Simulation summary

| compound | symmetry | case | functional | remark | result | expt. |
|---|---|---|---|---|---|---|
| Au2AgZn | Fm-3m | at 16 GPa | HISS | - | theoretical band-gap energy 0.00 eV | - |
| 1T-titanium diselenide | P-3m1 | - | HSE06+D3(BJ) | - | volume per atom 20.2 A^3/atom | volume = 21.80 Å³/atom (diffraction) |
| SrLaAuS3 | Cmcm | on the lattice of SrYAuS3 | DFT-HSE06 | without LO-TO splitting | maximum zone-center phonon frequency (no LO-TO splitting) 305 cm^-1 | - |
| LaZnSi | I-4m2 | - | DFT-PBEsol | - | formation enthalpy -0.65 eV per atom | - |
| Sc3Ru2Si | P4/mmm | - | DFT-PBEsol | - | second-order elastic constant C33 217.2 GPa; second-order elastic constant C44 69.54 GPa; intraband plasma frequency ωp (isotropic average) 4.909 eV; Drude plasma frequency for light polarized in the basal plane 5.498 eV; Drude ħω_p (c-axis component) 3.443 eV; orientationally averaged ρλ figure of merit 13.37 10⁻¹⁶ Ω m² | - |
| Sr2GeO4 (strontium orthogermanate) | I4/mmm | -1% (001) biaxial strain | DFT-r2SCAN | - | perpendicular strain ε⊥ along the (001) normal 0.700 % | - |
| BaCaMo4O8 | Amm2 | +3.6% [001] uniaxial strain | DFT (LDA) | - | D(E) averaged from about 0.4 eV below to about 0.4 eV above EF 0.325 states/eV per atom | - |
| RbIrS2 | P-3m1 | - | MS1 | - | theoretical lowest direct bandgap 1.756 eV | - |